First-principles data

r²SCAN predicts that Ga (space group Cmcm, orthorhombic) has a calculated energy gap of 0.0 eV. When Ga (Cmce) is measured, the band gap is 0 eV (a metal, no gap). WC predicts that a L21 HfNi2Al(110) slab (film 6.4 angstroms in thickness) has a calculated energy gap of 0.0 eV. Experimentally, bulk HfNi2Al (Fm-3m) has a band gap of 0 eV (a metal, no gap). HSEsol predicts that Ca1 Co4 La1 P4 (space group P4/mmm, tetragonal) has a calculated energy gap of 0.0 eV. HISS predicts that Co1 Fe3 Ni1 (space group P4mm, tetragonal) has a calculated energy gap of 0.0 eV. HISS+SOC predicts that Pb5Se3Te2 (space group Immm) has a calculated energy gap of 0.2 eV. HSE06 gives Co1 F6 Rh1 (space group R-3, rhombohedral) (remark: doubtful) a calculated energy gap of 0.3 eV. HSE06 gives the (010) surface of Ta3W2Mo3 (space group Immm) (4.5 Å film) a calculated energy gap of 0.0 eV. optB88-vdW predicts that Hf1 Se2 Ta1 Te2 (space group C2/m, monoclinic) has a calculated energy gap of 0.0 eV. PBEsol predicts that Sr1 Te1 (space group P6_3/mmc, hexagonal) has a calculated energy gap of 1.7 eV. In the lab, Sr1 Te1 (Fm-3m) shows a smallest direct gap of 3.6 eV (optical spectroscopy). PBEsol predicts that an Al1 Mo1(110) slab (space group Fd-3m, cubic) (film 4.4 angstroms in thickness) has a calculated energy gap of 0.0 eV. HSE06 predicts that Co1 Fe3 Ni3 Pt1 (space group Cm, monoclinic) has a calculated energy gap of 0.0 eV. HSE06 gives an Au2 Ga5(001) slab (space group C2/c, monoclinic) (film 7.4 angstroms in thickness) a calculated energy gap of 0.0 eV. HSE12s predicts that Co3 Ni1 (space group Pmmn, orthorhombic) has a calculated energy gap of 0.0 eV. PBEsol gives the (100) surface of K2NaNbSe4 (space group I-42m) (4.0 Å film) a calculated energy gap of 2.0 eV. PBEsol gives Fe1 Pt4 (space group I4/m, tetragonal) a calculated energy gap of 0.0 eV. r²SCAN predicts that Ca3 Ga3 Ge2 Pd1 (space group P-62m, hexagonal) has a calculated energy gap of 0.0 eV. rev-vdW-DF2 predicts that Cl4 Sc4 Se3 Te1 (space group Fmm2, orthorhombic) has a calculated energy gap of 0.9 eV. optB88-vdW gives a 2D sheet of Hf3 S2 Se1 Te3 (space group P31m, trigonal) (3 ML) (remark: doubtful: the gap is so narrow that the bands may be crossed or inverted) a calculated energy gap of 0.0 eV. PBEsol predicts that ordered Ba0.25Sr0.75O2 (space group Immm, orthorhombic) has a calculated energy gap of 2.6 eV. HSE06 gives a Sb1 Ti3(101) slab (space group I4/mcm, tetragonal) (film 9.3 angstroms in thickness) a calculated energy gap of 0.0 eV. When bulk Sb1 Ti3 (A15, Pm-3n) is measured, the band gap is 0 eV (a metal, no gap). r²SCAN gives CuNi2In (space group Cmcm) a calculated energy gap of 0.0 eV. r2SCAN+SOC predicts that a Co1 Ga1 Zr4(101) slab (space group P4/mcc, tetragonal) (film 6.2 angstroms in thickness) has a calculated energy gap of 0.0 eV. PBEsol gives Mg3HfTi2N6 (space group C2/m) a calculated energy gap of 0.5 eV. PBEsol gives Al2 Ga1 La2 Si3 (space group Pm, monoclinic) a calculated energy gap of 0.0 eV. mBJ gives Au2 Mg1 S3 Se1 Si1 (space group Cm, monoclinic) a calculated energy gap of 1.7 eV. WC predicts that a Cd2 Mg1 Se2 Te1(11-20) slab (space group P3m1, trigonal) (film 4.4 angstroms in thickness) has a calculated energy gap of 2.6 eV. vdW-DF predicts that the (110) surface of rock-salt SrS (space group Fm-3m) (8.4 Å film) has a calculated energy gap of 2.3 eV. Measurements on bulk SrS (rock salt, Fm-3m) find a band gap of 4.3 eV (indirect). HISS gives an Au1 Ba2 Ca1(11-20) slab (space group R3m, rhombohedral) (film 8.9 angstroms in thickness) a calculated energy gap of 0.0 eV. vdW-DF-cx predicts that a Mo1 V6(11-20) slab (space group R-3, rhombohedral) (film 16.7 angstroms in thickness) has a calculated energy gap of 0.0 eV. HSE06 predicts that a Ti4 W1(001) slab (space group P2_1/m, monoclinic) (film 13.8 angstroms in thickness) has a calculated energy gap of 0.0 eV. vdW-DF3-opt1 predicts that a beta-BiF3(100) slab (film 13.0 angstroms in thickness) has a calculated energy gap of 4.4 eV. HSE06 gives an Al1 Ba1 Pd1 Sr1(11-20) slab (space group R3m, rhombohedral) (film 11.0 angstroms in thickness) a calculated energy gap of 0.0 eV.